Simulation summary

Compound; Symmetry; System; Method; Remark; Result; expt.
tetragonal C2Ce; I4/mmm, No. 139; -; r2SCAN+rVV10; -; atomic volume 15.2 Å³ per atom; volume = 16.21 Å³/atom (diffraction)
willemite (O4SiZn2); -; -; HSEsol; -; ΔHf -2.24 eV atom⁻¹; formation enthalpy = -1644 kJ/mol
smithsonite (ZnCO3); R-3c; -; vdW-DF2; -; ΔHf -1.53 eV atom⁻¹; formation enthalpy = -194.2 kcal/mol, or -1.684 eV/atom (298 K)
cotunnite-type Br2Pb; -; -; vdW-DF2; -; calculated band gap Eg 2.83 eV; optical gap = 3.93 eV (8 K, two-photon excitation spectroscopy)
Ag4O7V2; Pbca, No. 61; -; RPBE; it relaxed far from the starting structure; calculated band gap Eg 1.71 eV; -
cubic Cl3CsPb; Pm-3m, No. 221; on the r2SCAN+rVV10 structure; B3LYP; -; calculated minimum direct band gap 3.12 eV; -
beta-CN2Sr; -; on the r2SCAN structure; DD-r2SCANH with spin-orbit coupling; -; calculated minimum direct band gap 6.79 eV; -
VOCl; Pmmn; -; PBEsol; -; ΔHf -1.87 eV atom⁻¹; formation enthalpy = -607 kJ/mol, or -2.097 eV/atom (298.15 K)
Th7Rh3; P63mc; -; optB86b-vdW; -; atomic volume 26.9 Å³ per atom; volume = 27.40 Å³/atom (diffraction)
GdRu2; P63/mmc; -; BLYP; -; "a-axis lattice constant 5.348 Å; c-axis length 9.177 Å"; a = 5.271, c = 8.904 Å (MgZn2 type)
orthorhombic perovskite NdO3Sc; -; -; PBE0; -; ΔHf -3.66 eV atom⁻¹; -
inverse spinel Fe2MgO4; Imma, No. 74; -; LAK; -; magnetization M 0.00 μ_B/atom; Fe2MgO4 (spinel, Fd-3m): saturation moment per atom = 0.157 μB (extrapolated to 0 K)
karrooite (MgO5Ti2); Cmcm, No. 63; -; r2SCAN+D4; -; "a-axis lattice constant 3.722 Å; b-axis length 9.704 Å; c-axis length 9.988 Å"; a = 3.739, b = 9.719, c = 10.016 Å (powder XRD, on the paper's own axes)
Bi2Cl8Hg3S2; C2/m, No. 12; on the r2SCAN+rVV10 structure; PBE0; -; calculated band gap Eg 4.74 eV; band gap = 3.26 eV (optical measurement)
CeO4P; P21/c, No. 14; -; optB86b-vdW; -; atomic volume 12.6 Å³ per atom; volume = 12.50 Å³/atom (diffraction)
gupeiite (Fe3Si); -; -; vdW-DF2; -; incompressibility 187 GPa; -
CoTa2O6; P42/mnm; -; r²SCAN; -; cohesive energy 6.88 eV atom⁻¹; -
o-C3Fe7; Pnma, No. 62; -; optB88-vdW; -; "isotropic shear modulus 92.0 GPa; polycrystalline Young's modulus E 245 GPa; isotropic Poisson's ratio 0.332; elastic modulus C11 354 GPa; elastic modulus C12 170 GPa; elastic modulus C13 170 GPa"; -
KF; Fm-3m; -; PBE; -; static dielectric constant 6.5; static permittivity = 5.5 (NaCl type, infrared reflectivity oscillator fit)
TbB4; P4/mbm; -; HSEsol; -; "a-axis lattice constant 7.061 Å; c-axis length 3.994 Å"; a = 7.12, c = 4.042 Å
haydeeite (Cl2Cu3H6MgO6); -; -; AM05; -; "longitudinal elastic wave velocity 4.84 km/s; shear wave velocity 2.74 km/s; Debye characteristic temperature 405 K"; -
melilite-type CdGe2OS6Sr2; -; -; revTPSS; -; ΔHf -1.28 eV atom⁻¹; -
Cl2CuO2Sr2; I4/mmm, No. 139; -; HSE06+D3; -; "a-axis lattice constant 3.931 Å; c-axis length 15.301 Å"; a = 3.972, c = 15.613 Å (K2NiF4-type body-centred tetragonal, 300 K, neutron diffraction)
bertrandite Be4H2O9Si2; -; -; r2SCAN+D4; -; "a-axis lattice constant 8.664 Å; b-axis length 15.118 Å; c-axis length 4.547 Å"; a = 8.713, b = 15.268, c = 4.568 Å (diffraction, on the paper's own axes)